In$_2$HfSiO$_7$ in Cm by PET-OMat-S (machine-learned potential) -> volume 14 Å³/atom
Ge$_3$C in P-4m2 by PBE -> second-order elastic constant C$_{33}$ 168.8 GPa, second-order elastic constant C$_{44}$ 79.02 GPa, Voigt-Reuss-Hill Poisson ratio ν$_{VRH}$ 0.223, Vickers hardness (empirical model) 9.450 GPa, polycrystalline longitudinal sound velocity 5.689 km/s, transverse sound velocity v$_t$ of the polycrystalline aggregate 3.397 km/s
Ge$_2$Sb$_2$SeTe$_4$ in Cm by MACE-MPA-0 (machine-learned potential) -> volume 31 Å³/atom
Cd$_2$InSbO$_2$ in I4/mmm, under 7.5 GPa by LDA -> mean density of states in a window of roughly ±0.2 eV centred on E$_F$ 0.110 states/eV per atom
monoclinic AlNbO$_4$ in C2/m, +1% uniaxial strain parallel to [001] by PBE -> m$_h$* (harmonic average over directions) 2.931 mₑ
KNaMg2As2 in P4mm, +3% biaxial strain in the (100) plane, other dimensions held by HSE03 -> calculated smallest direct gap 1.273 eV
K$_2$MgC$_2$O$_6$ in R-3m by PBEsol -> mass density 2.806 g/cm^3, mean nearest-neighbour distance 1.626 Å, a 5.153 Å, cell parameter along the c axis 17.18 Å, ⟨d⟩ from the Mg site to its 6 NNs 2.091 Å [experiment: density = 2.671 g/cm³ (single crystal), a = 5.155, c = 17.31 Å (298 K, synchrotron powder XRD)]
YAlN2 in P3m1 by GW (G0W0@PBEsol) -> calculated bandgap energy 2.7 eV
CdZnAsCl in R3m by r²SCAN0 -> calculated smallest direct gap 0.478 eV
AgNbN$_2$ in R-3m by PBE -> calculated bandgap energy 0.9 eV
beta-NaS in P63/mmc by PBEsol -> volume 22 Å³/atom [experiment: NaS (R-3m): volume = 26.23 Å³/atom (diffraction)]
Na3AsS4 in P-43m by LDA (remark: doubtful: it includes the strain energy of another functional's geometry) -> formation energy per atom -0.7 eV atom⁻¹
TiCoNiSi$_6$ in P3m1, under 2.5 GPa by PBE -> a 3.670 Å, cell parameter along the c axis 10.80 Å, mass density 4.403 g/cm^3, mean nearest-neighbour distance 2.325 Å, minimum first-shell distance around Ti 2.593 Å, distance from titanium to the furthest atom in its first coordination sphere 2.827 Å
InAl$_2$BSb$_4$ in P3m1 by LDA -> calculated bandgap energy 0.0 eV
NbSiC2 in P-3m1 by rev-vdW-DF2 -> volume 12 Å³/atom
MgCdW2O8 in P2, +2.4% uniaxial strain along [001] by r2SCAN -> volume 12 Å³/atom